Simulation summary

compound; space group; system; theory; computed energy gap [eV]; experiment
InSi2Zr; P4/mmm; on the lattice of ZrInAl2; LAK; 0.0; -
Cu2LaZn2; Fmmm; -; HSE06; 0.0; -
SrB2C2; I4/mcm; on the lattice of CaB2C2; r2SCANh; 0.8; -
LiGeN; P63mc; -; DD-r2SCANH; 2.6; -
CdPb2S3; Immm; -0.8% biaxial strain in the (001) plane; evGW0@r2SCAN; 1.2; -
AuInNi; Imma; -; HISS; 0.0; -
CaMgO6SrTe; Cm; -; DD-RSH-CAM; 6.6; -
BaCu2S3SeSn; P1; -; evGW@r2SCAN; 2.1; BaCu2S3SeSn (P31): band gap = 1.8 eV
FeNb2O9Pb3; P-3m1; -; PBEsol+DMFT; 1.2; -
ordered Sr0.25Ca0.75O2; P2; -; mTASK; 5.1; -
MgCd4S5; Imm2; -; PBE0; 3.1; -
GaS; R3m; -1.5% biaxial strain in the (0001) plane; r2SCAN+D4; 2.1; GaS (3-layer polytype, R3m): band gap = 2.53 eV (nanostructure, optical)
BaFNiP; P4/nmm; +1.6% biaxial strain in the (001) plane, other dimensions held; HSE06; 0.0; -
AgAuCs2Te2; P-6m2; +1% uniaxial strain along [0001]; HSE06; 0.3; -
ZrNbN2; C2/m; -; HSE06; 0.0; -
B4NiW3; Cm; -; HISS; 0.0; -
BiClSe; P6_3mc; -; HSE06@PBE; 1.8; -
Ca2Ge3O10Si; P-1; -; HSE06; 4.9; -
GeBiTe2Se; C2; +1% biaxial strain in the (001) plane, other dimensions held; DD-r2SCANH; 0.8; -
TaV2; I4/mmm; -; LDA; 0.0; TaV2 (C-15, Fd-3m): band gap = 0 eV (a metal, no gap)
TiAuAl; P-62m; -; PBEsol+DMFT; 0.0; -
AgPdRhZr; Pmmm; -; HSE12; 0.0; -
Ba2MgTe2Cl2; I4/mmm; -; evGW0@r2SCAN; 3.1; -
HfNi5Al4; P4/mmm; -; r2SCAN; 0.0; -
CaSnP2; I-42d; -; HSE06; 2.1; -
ILiO3; Pmn2_1; -; evGW0@r2SCAN; 4.9; ILiO3 (P63): band gap = 4.37 eV (298 K)
In2SSe2; Cc; -; BEEF-vdW; 1.0; -
AlB2InN4; Pm; on the lattice of GaAlB2N4; DD-RSH-CAM; 4.6; -
Cd2ClFH4Rb2; I4/mmm; on the lattice of Rb2Mg2H4ClF; r2SCAN; 0.0; -
MgPbSSe; C2/m; -; r2SCAN; 1.9; -
BiNa2O6Ta; R3; -1.6% biaxial strain in the (10-10) plane; LDA; 1.5; -
Ga4AlN2As3; R3m; +1% biaxial strain in the (0001) plane; rMS-RPBEl; 0.0; -